Calculated properties

We ran r²SCAN+rVV10 on chalcopyrite As2GeZn and found that its density is 5.37 g cm⁻³, its E_compound − E_competing phases is -64 meV/atom and its atomization energy per atom is 3.18 eV per atom. When it is measured, the density is 5.32 g/cm³ (chalcopyrite). We ran r²SCAN+rVV10 on Ir2Pt (No. 164) and found that its elastic shear modulus is 172 GPa and its modulus of elasticity is 442 GPa. We ran HSE06+D3 on B32AsN31 (Imm2) and found that its cell volume per atom is 9 Å³/atom. When BaBr2O6 (No. 43) is calculated with an estimate of Ce³⁺'s light (PBEsol ΔSCF and a learned potential's force constants), the estimated Stokes shift for trivalent cerium is 1.07 eV and the estimated PL linewidth of each Ce(III) doublet component at T = 300 K is 443 meV.